Task: estimate the HSE06+D3 result for hexagonal NbB₂.
Answer: ΔHf -0.88 eV atom⁻¹
Measurements on it find a formation enthalpy of -180 kJ/mol (give or take 0.016, one of five measurements, from −0.60 to −0.85 eV, at 298 K).

Task: estimate the PBEsol result for geikielite (MgTiO3) (R-3).
Answer: calculated smallest valence-to-conduction band separation at the same k-point 3.65 eV
Experiment gives MgTiO3 (R-3) a band gap of 3.7 eV (298 K).

Q: What does AM05 give for Tl2Hg3Te4 (C2/c)?
A: The calculated smallest valence-to-conduction band separation at the same k-point is 0.51 eV.
Experimentally, Tl2Hg3Te4 (C2/c) has an optical gap of 0.9 eV (at an unstated temperature).

Task: estimate the AM05 result for InBr (Cmcm).
Answer: calculated Eg 0.90 eV
Experimentally, it has a band gap of 2.13 eV (single crystal, 2 K, wavelength-modulated absorption).

Q: What does RPA give for brannerite-type MgV2O6 (C2/m) (on the r2SCAN structure)?
A: The ΔHf is -2.51 eV atom⁻¹.
In experiments on it, the formation enthalpy is -2208.3 kJ/mol (298 K).

Task: estimate the G0W0 from PBE result for hexagonal Na₃Sb (P6₃/mmc) (on the r2SCAN+rVV10 structure).
Answer: calculated smallest valence-to-conduction band separation at the same k-point 1.17 eV
Experiment gives Na3Sb (P63/mmc) a band gap of 1.1 eV (hexagonal, Na3As type, n-type).

Task: estimate the r²SCAN result for olivine-type Mg₂GeSe₄.
Answer: ΔHf -0.99 eV atom⁻¹

Task: estimate the PBE0 result for pyromorphite (Pb₅(PO₄)₃Cl).
Answer: unit cell dimension a 10.109 Å and lattice parameter c 7.332 Å
In the lab, Pb5(PO4)3Cl (P63/m) shows a = 9.977 Å (apatite).

Q: What does revPBE give for LaCoGe₃ (I4mm)?
A: The mean atomic volume is 19.3 Å^3/atom.
In experiments on it, the volume is 18.67 Å³/atom (diffraction).

Task: estimate the BLYP result for C14 TiMn₂.
Answer: spin moment of titanium 0.06 μB and spin moment of manganese 0.56 μB

Q: What does PBE give for Lu₅Si₃ (P6₃/mcm)?
A: The ΔHf is -0.69 eV atom⁻¹.

Q: What does revPBE give for MnBr₂ (P3̄m1) (remark: it relaxed far from the starting structure)?
A: The ΔHf is -0.85 eV atom⁻¹.
Measurements on MnBr2 (P-3m1) find a formation enthalpy of -385.8 kJ/mol (C6, 298.15 K).

Q: What does LAK give for Ba3P3O10Cl (Pca21)?
A: The calculated Eg is 5.78 eV.

Q: What does r²SCAN give for HgCr₂S₄ (Fd3̄m)?
A: The unit cell dimension a is 10.295 Å.
In experiments on it, a = 10.256 Å (normal cubic spinel, 300 K, powder XRD).

Q: What does PBE0 give for C14 YOs₂ (P6₃/mmc)?
A: The spin moment of osmium is 0.00 μB.

Q: What does PBE0 give for α-BiB₃O₆ (C2)?
A: The mean atomic volume is 11.8 Å^3/atom.
Measurements on it find a volume of 11.13 Å³/atom (diffraction).